* ScS (P63/mmc), (11-20) surface, 7.2 Å film: HSE theoretical energy band gap 0.00 eV [expt.: bulk ScS (Fm-3m): band gap = 0 eV (metallic, no gap)]
* calcium wolframate (C2/c, monoclinic), neutral interstitial W (W<sub>i</sub>), supercell of 24 atoms: HSE theoretical ε(lowest unoccupied) − ε(highest occupied) 2.179 eV
* strontium aluminum arsenide SrAl<sub>2</sub>As<sub>2</sub> (R-3m, rhombohedral): r²SCAN lattice parameter along the a axis 4.047 Å, c lattice constant 26.23 Å
* HgGeSe (P2<sub>1</sub>/m, monoclinic), (100) surface plane, 11.8-Å-thick slab: GGA-PBEsol surface energy γ 0.30 J m-2
* Ba4Cd2As3P (Cm): PET-OMat-S (machine-learned potential) enthalpy of formation -0.87 eV atom⁻¹
* scandium bismuth antimonide Sc<sub>8</sub>BiSb<sub>5</sub> (I-4, tetragonal), Sn replacing Sb (Sn<sub>Sb</sub>) (site 1 of 2), site fraction 1/10: HSE density of states within about 0.4 eV of the Fermi energy 0.804 states/eV per atom
* Mg-Sc-Hf-Fe compound MgScHfFe (P4mm, tetragonal): PBEsol+DMFT largest persistent d-electron local moment in the paramagnet 0.301 μB, max. d-shell μ<sub>inst</sub> 1.700 μB, m*/m<sub>band</sub> 1.223
* YNiSiN (P4/nmm, tetragonal), (100) surface plane, 5.4-Å-thick slab: r²SCAN work function φ 3.44 eV
* Hf6O (R-3), V substituting for Hf, 1 in 24: GGA-PBEsol density of states within about 0.4 eV of the Fermi energy 0.678 states/eV per atom
* BaBePH (P3m1, trigonal), (11-20) surface plane, 9.9-Å-thick slab: vdW-DF3-opt1 EA 2.48 eV
* Hf3Zr2CN4 (C2/m), neutral C-on-N antisite (next to 6 Hf), 30-atom cell: r²SCAN density of states within about 0.4 eV of the Fermi energy 0.245 states/eV per atom
* La2SbTe3 (P4/nmm), (100) surface, 11.1 Å film: r2SCAN+SOC (remark: doubtful: it includes the strain energy of another functional's geometry) surface energy γ 0.74 J m-2
* barium iron indium oxide Ba<sub>3</sub>Fe<sub>2</sub>InO<sub>9</sub> (P-3m1, trigonal), Al replacing Fe (Al<sub>Fe</sub>), site fraction 1/4: HISS density of states within about 0.4 eV of the Fermi energy 0.152 states/eV per atom, spin polarisation in the vicinity of the Fermi level 17.34 %, M<sub>tot</sub> per cell 9.001 μB, max. atomic spin moment m<sub>s</sub> 3.241 μB
* strontium scandium niobium oxide Sr<sub>2</sub>ScNbO<sub>6</sub> (C2/m, monoclinic): r²SCAN lattice parameter along the a axis 9.852 Å, unit-cell parameter b 5.699 Å, c lattice constant 5.731 Å
* B5P2AsSb2 (C2), (100) surface, 11.5 Å film: HISS E<sub>vac</sub> − E<sub>VBM</sub> 5.30 eV
* dicadmium stannate (Pbam, orthorhombic): HSE cell volume per atom 12.7 Å³/atom [expt.: volume = 12.51 Å³/atom (diffraction)]
* Mg-La-Pd-Ga compound MgLaPd<sub>2</sub>Ga (I-4m2, tetragonal), Pb replacing Ga (Pb<sub>Ga</sub>), site fraction 1/5: SG4 density of states within about 0.4 eV of the Fermi energy 0.596 states/eV per atom
* Cu-Al compound CuAl<sub>7</sub> (Cm, monoclinic), Ge replacing Al (Ge<sub>Al</sub>) (next to 8 Al and 4 Cu), site fraction 1/42: GGA-PBEsol density of states within about 0.4 eV of the Fermi energy 0.349 states/eV per atom
* LaRuIrB2 (I-4m2), Mn substituting for Ru, 20% Mn: r2SCAN+SOC density of states within about 0.4 eV of the Fermi energy 0.441 states/eV per atom
* trinickel silicide (Pm-3m, cubic): r²SCAN compression modulus 237 GPa
* zirconium tin sulfide ZrSnS<sub>4</sub> (P2<sub>1</sub>, monoclinic): PET-OMAD-S (machine-learned potential) lowest q = 0 optical phonon frequency ν<sub>opt</sub> (minus sign if imaginary) 69.72 cm⁻¹
* niobium molybdenum nitride Nb<sub>2</sub>Mo<sub>3</sub>N<sub>5</sub> (P-6m2, hexagonal), neutral Mo vacancy defect (Vac<sub>Mo</sub>) (site 2 of 2), supercell of 40 atoms: r²SCAN average nearest-neighbor outward relaxation at the defect site 0.069 Å, largest displacement of a host atom 0.132 Å
* Rb2PdF3Cl (Amm2), (110) surface, 8.9 Å film: GGA-PBEsol E<sub>vac</sub> − E<sub>VBM</sub> 4.72 eV
* PbF3 (Fm-3m): GGA-PBEsol Hill-averaged Poisson ratio 0.366
* ordered RuGe<sub>0.25</sub>Si<sub>0.75</sub> (P4/mmm, tetragonal): GGA-PBEsol lowest q = 0 optical phonon frequency ν<sub>opt</sub> (minus sign if imaginary) 80.97 cm⁻¹
* half-Heusler TiPtGe, Zr replacing Pt (Zr<sub>Pt</sub>), site fraction 1/8: r²SCAN M<sub>tot</sub> per cell 4 μB, max. atomic spin moment m<sub>s</sub> 0.670 μB
* zirconium tungsten nitride Zr<sub>3</sub>W<sub>3</sub>N<sub>4</sub> (C2, monoclinic): GGA-PBEsol Debye characteristic temperature from elastic data 475.7 K
* TbNi4Au (F-43m), neutral Ni-on-Au antisite, 24-atom cell: PBEsol+DMFT largest persistent d-electron local moment in the paramagnet 0.593 μB, max. d-shell μ<sub>inst</sub> 1.037 μB
* ordered Ga<sub>0.8</sub>Al<sub>0.2</sub>P<sub>0.8</sub>As<sub>0.2</sub> (I-4m2, tetragonal), (100) surface plane, 7.8-Å-thick slab: GGA-PBEsol surface energy γ 0.85 J m-2
* Zr-Au-Ga compound ZrAu<sub>2</sub>Ga (Fm-3m, cubic), (110) surface plane, 11.6-Å-thick slab: WC (remark: doubtful: it includes the strain energy of another functional's geometry) surface energy γ 1.22 J m-2
* ordered Mg<sub>0.2</sub>Hg<sub>0.8</sub>Te (Cm, monoclinic), Br replacing Te (Br<sub>Te</sub>) (site 5 of 5), site fraction 1/15: GGA-PBEsol theoretical ε(lowest unoccupied) − ε(highest occupied) 0.000 eV
* Ga5Al2P3Sb4 (Cm), Ge substituting for Ga (site 3 of 5), 1 in 15: HSE (remark: doubtful) M<sub>tot</sub> per cell 0.500 μB, max. atomic spin moment m<sub>s</sub> 0.022 μB